Simulation summary

ZnSnO3 (space group R32), +2.4% biaxial strain in the (0001) plane, other dimensions held by GGA-PBE → theoretical smallest direct gap 0.936 eV; vs experiment: unstrained ZnSnO3 (R-3): band gap = 3.7 eV (powder, optical absorption)
SrPbTiSnO6 (space group P42/mmc) by LDA (remark: doubtful: it includes the strain energy of another functional's geometry) → energy of formation -2.56 eV/atom
ordered Hf0.5Zr0.5SnS4 (space group C2/m, #12) by r²SCAN+rVV10 → theoretical smallest direct gap 0.718 eV
SnCaNa2O4 (space group C2/m, #12), -0.8% biaxial strain in the (010) plane by LDA → volume 12.1 Å³/atom
Hf2WSiO8 (space group P3m1, #156) by MACE-MPA-0 (machine-learned potential) → volume 26.0 Å³/atom
Sn5Ge3O8 (space group Cm) by HSE → theoretical band gap 2.46 eV
AlGa2ScO6 (space group R3, #146), -2.4% uniaxial strain along [0001] by GGA-PBEsol → mean transverse strain 0.544 %
MnSb2F12, sheet, +1.5% uniaxial strain in its plane, at right angles to a shortest lattice vector by r²SCAN+rVV10 → net moment 0.33 μB/atom
TaVCN (space group P3m1) by GGA-PBEsol → theoretical band gap 0.00 eV
ordered Ta0.2Nb0.8N (space group P-6m2, #187) by MACE-MPA-0 (machine-learned potential) → lowest optical phonon at the zone centre (negative if imaginary) 82.15 cm⁻¹
ordered LiTa0.5Nb0.5O3 (space group R3, #146), +1.5% biaxial strain in the (0001) plane by HSE06@PBE → theoretical smallest direct gap 6.014 eV
FeCo (space group Amm2, #38), +2.4% biaxial strain in the (100) plane by GGA-PBEsol → longest distance from Co to its first shell of neighbours 2.495 Å, strain normal to the (100) plane -1.799 %
MgGe2HfO5 (space group P3m1, #156) by rVV10 → mean electron mass 0.65 m_e
ordered Ba0.5Ca0.5TiO3 (space group P4/mmm, #123), +1.6% uniaxial strain along [110] by r²SCAN → volume 12.2 Å³/atom
orthorhombic perovskite rubidium niobate by SevenNet-l3i5 (machine-learned potential) → volume 14.5 Å³/atom; vs experiment: volume = 13.63 Å³/atom (300 K, diffraction)
MoVS3Te (space group Pmn21) by r²SCAN+rVV10 (remark: doubtful: it includes the strain energy of another functional's geometry) → energy of formation -0.84 eV/atom